Simulation summary

At the HSEsol level, HfTiSi2O8 (space group I-4m2) (-2.4% biaxial strain in the (001) plane) shows a calculated bandgap of 4.22 eV.
At the DFT (PBEsol) level, Ru₄HfTaSi₄ (space group P4/mmm) (on the lattice of Ru4HfZrSi4) shows a calculated bandgap of 0.00 eV.
At the DFT (PBE) level, ordered Hf₀.₂₅Zr₀.₇₅Se₂ (space group P4̄m2) (at 1 GPa) shows a calculated bandgap of 0.32 eV.
According to DFT (r2SCAN), MoSeTe (space group P-6m2) has a calculated bandgap of 0.59 eV.
At the DFT (PBE) level, demicheleite-(Cl) (BiSCl) (+3% biaxial strain in the (001) plane, other dimensions held) shows a calculated bandgap of 1.76 eV. In the lab, unstrained BiSCl (Pnma) shows a band gap of 1.89 eV (experimental value quoted from Springer Materials).
At the GW (G0W0@PBE) level, ordered Ge₀.₅Si₀.₅O₂ (space group I4₁md) shows a calculated bandgap of 5.90 eV.
According to DFT (PBE), PtRuNi₂Si₄ (space group Pm) (-0.8% biaxial strain in the (001) plane) has a calculated bandgap of 0.00 eV.
According to HSE06@PBE, HfO2 (space group P42/nmc) has a calculated bandgap of 6.44 eV. Measurements on HfO2 (monoclinic, P21/c) find a band gap of 5.7 eV.
According to DFT (r2SCAN), Ti2Nb3C2N3 (space group R3m) (at 6 GPa) has a calculated bandgap of 0.00 eV.
According to HSE06@PBE, tetragonal SiS2 (space group I-42d) (+0.8% biaxial strain in the (001) plane) has a calculated bandgap of 4.37 eV.
At the DFT (PBE) level, NbSiC₂ (space group P3m1) (-1.6% biaxial strain in the (0001) plane) shows a calculated bandgap of 0.00 eV.
According to hybrid DFT (HSE06), SnMgO2 (space group P4mm) (at 4 GPa) has a calculated bandgap of 1.67 eV.
According to HSE03, Sc4AlGaN6 (space group C2) (on the lattice of Sc4AlInN6) has a calculated bandgap of 1.74 eV.
At the HSE06+D3(BJ) level, ordered In₀.₅Al₀.₅N (space group P3m1) (on the lattice of InGaN2) shows a calculated bandgap of 1.63 eV. In experiments on In0.5Al0.5N (alloy, wurtzite, P63mc), the optical gap is 2.56 eV (film, sputtered on sapphire, degenerate n-type 10^20-10^21 cm-3, Burstein-Moss shifted).
At the HSE06@PBE level, Mg3CdGe2Si2N8 (space group P1) shows a calculated bandgap of 3.74 eV.
At the GW (G0W0@PBE) level, WS₂ (space group P6₃/mmc) (-1.2% uniaxial strain along [11-20]) shows a calculated bandgap of 1.35 eV. When WS2 (layered van der Waals crystal, P63/mmc) is measured, the band gap is 1.4 eV (300 K, ionic liquid-gated ambipolar transistor transfer curves).